DFT results

Q: What does rigid-ion Morse (force field) give for rock-salt nickel monoxide ((110) biaxial strain, ε = -1.6%) (remark: not the ground state)?
A: The volume is 9 Å³ per atom.
Experimentally, unstrained NiO (Fm-3m) has a volume of 9.12 Å³/atom (diffraction).

Task: estimate the DFT-LDA result for LiTaO3 [Amm2].
Answer: heat of formation -2.9 eV/atom
In the lab, LiTaO3 (rhombohedral, R3c) shows a formation enthalpy of -1416 kJ/mol (powder, 298 K, oxide melt solution calorimetry with thermochemical cycle).

Task: estimate the BLYP result for Ti2HfCN2 [C2/c, monoclinic] (remark: doubtful: it includes the strain energy of another functional's geometry).
Answer: heat of formation -1.4 eV/atom

Task: estimate the DFT (PBE) result for Ti5Al2C3 MAX phase ([1-100] axis strained by +2%, remaining dimensions unchanged).
Answer: density of states N(E) averaged over approximately EF ± 0.2 eV 0.308 states/eV per atom

Q: What does HSE06@PBE give for ordered Ge1.5Si1.5N4 [Pm, monoclinic]?
A: The calculated band-gap energy is 4.8 eV.

Task: estimate the GW (G₀W₀@PBE) result for tetragonal lead titanium oxide ((100) biaxial strain, ε∥ = +1.5%, ε⊥ = 0).
Answer: calculated minimum direct band gap 3.943 eV

Task: estimate the DFT (PBE) result for ordered In0.5Ga0.5N [R-3m, rhombohedral] (same cell size and shape as InAlN2) (remark: doubtful).
Answer: static εr 37

Task: estimate the PBE+U result for EuPd4Si4 [I4/m, tetragonal].
Answer: largest single-site spin moment (m_max) 6.730 μB